Simulation summary

compound & space group & theory & theoretical bandgap energy [eV] & lab value \\
\hline
antifluorite potassium oxide & Fm-3m, No. 225 & DD-r²SCANH & 4.74 & - \\
Cs$_{3}$AsCl$_{6}$ & R-3c, No. 167 & HSE06 & 4.51 & - \\
ordered BeI$_{1.5}$Br$_{0.5}$ & P222$_{1}$, No. 17 & HSE06 & 4.86 & - \\
gallium tantalate (GaTaO$_{4}$) & Pca2$_{1}$, No. 29 & HSEsol & 4.44 & GaTaO4 (P2/c): band gap 4.61 eV (powder, diffuse reflectance) \\
CdSb$_{2}$ & I4$_{1}$22, No. 98 & HSE06 & 0.41 & - \\
silver nitrite (AgNO$_{2}$) & Imm2, No. 44 & HSE06 & 2.88 & - \\
thallium chloride (TlCl) & Cmcm, No. 63 & HSE06+D3 & 3.08 & TlCl (cubic, Pm-3m): band gap 3.2 eV \\
wurtz-stannite Cu$_{2}$MgSiS$_{4}$ & - & HSE06 & 3.07 & band gap 3.2 eV (orthorhombic) \\